Calculated properties

formula & space group & system & method & volume [Å3/atom] & measured \\
\hline
ilmenite-type CoVO$_3$ & R$\bar{3}$, No. 148 & - & r²SCAN+rVV10 & 9.7 & - \\
PbAl2SnO6 & Amm2 & - & SevenNet-l3i5 (machine-learned potential) & 11.7 & - \\
orthorhombic TaVSn & Imma, No. 74 & - & r²SCAN & 17.4 & - \\
spinel zinc gallate & - & - & PET-OMAD-S (machine-learned potential) & 10.4 & - \\
tetragonal Sr$_2$TiNbO$_6$ & I4/m, No. 87 & - & GGA-PBEsol & 12.4 & - \\
8H-zinc sulfide & - & -2.4% biaxial strain in the (10-10) plane & Stillinger-Weber (force field) & 19.4 & unstrained ZnS (8-layer polytype, P63mc): volume = 19.71 Å³/atom (diffraction) \\
rhombohedral ordered In$_{0.5}$Ga$_{0.5}$P & R$\bar{3}$m, No. 166 & - & r²SCAN & 23.1 & - \\
cubic Ti$_3$Ag & Pm$\bar{3}$n, No. 223 & -2% biaxial strain in the (001) plane & HSE & 16.3 & unstrained Ti3Ag (P4/mmm): volume = 17.31 Å³/atom (diffraction) \\
rhombohedral Sr$_3$CaRh$_6$Zn$_2$ & R3m, No. 160 & - & GGA-PBEsol & 18.2 & - \\
LaHfNbO6 & P-31c & - & SevenNet-l3i5+D3(BJ) (machine-learned potential) & 14.3 & - \\
hexagonal CuInBi & P6$_3$mc, No. 186 & - & GGA-PBEsol & 23.2 & - \\
hexagonal HfWCS & P$\bar{6}$m2, No. 187 & - & vdW-DF2 & 15.1 & - \\
trigonal lanthanum oxyselenide & P$\bar{3}$m1, No. 164 & - & HSE & 20.6 & volume = 20.44 Å³/atom (diffraction) \\
ZnHg4STe4 & Imm2 & - & r²SCAN & 31.9 & - \\
rhombohedral Lu$_3$InC$_6$N$_{12}$ & R3, No. 146 & - & HSE & 15.1 & - \\
trigonal Ta$_4$W$_5$ & P$\bar{3}$m1, No. 164 & - & optB88-vdW & 16.8 & - \\
cubic PdCu$_7$ & Fm$\bar{3}$m, No. 225 & - & EAM (force field) & 12.3 & - \\
orthorhombic InAl$_3$P$_3$As & Amm2, No. 38 & - & HSE & 22.3 & - \\
tetragonal Ti$_3$Pd$_5$ & P4/mmm, No. 123 & +1.6% biaxial strain in the (110) plane & HSE & 15.6 & - \\
TaCu2Al & P4/mmm & - & LDA & 13.2 & - \\
triclinic ordered Si$_{0.75}$Ge$_{0.25}$S$_2$ & P1, No. 1 & - & HSE06+D3(BJ) & 22.2 & - \\
orthorhombic sulfur dioxide & Aea2, No. 41 & at 3 GPa & PET-OMAD-S+D3(BJ) (machine-learned potential) & 14.3 & SO2 (Aea2) at ambient pressure: volume = 18.45 Å³/atom (143 K, diffraction) \\
L12 Pt$_3$Sn & - & -0.5% biaxial strain in the (111) plane & MACE-MPA-0 (machine-learned potential) & 16.6 & unstrained Pt3Sn (Pm-3m): volume = 16.00 Å³/atom (diffraction) \\
monoclinic MgMn$_3$SeTe$_3$ & C2, No. 5 & - & PET-OMat-S (machine-learned potential) & 31.1 & - \\
trigonal ordered Sn$_{0.5}$Ge$_{0.25}$Si$_{0.25}$ & P3m1, No. 156 & -0.75% biaxial strain in the (11-20) plane & GGA-PBEsol & 27.4 & - \\
hexagonal Hf$_2$N$_2$Se & P6$_3$/mmc, No. 194 & - & LDA & 14.3 & - \\
hexagonal CrRh$_3$ & P6$_3$/mmc, No. 194 & - & SevenNet-0 (machine-learned potential) & 13.7 & - \\
Cd3ZnSeTe3 & R3m & - & LDA & 30.4 & - \\
monoclinic Pt$_2$Ge$_2$TeS & P2$_1$, No. 4 & at 10 GPa & r²SCAN+SOC & 17.8 & - \\
monoclinic Te$_4$SbAs$_3$I$_4$ & Cm, No. 8 & - & SevenNet-l3i5+D3(BJ) (machine-learned potential) & 32.6 & - \\
alpha-carbon monoxide & - & at 1 GPa & r²SCAN+D3(BJ)-ATM & 17.7 & - \\
monoclinic K$_2$Ga$_2$GeO$_6$ & C2/m, No. 12 & at 9 GPa & optPBE-vdW & 12.2 & - \\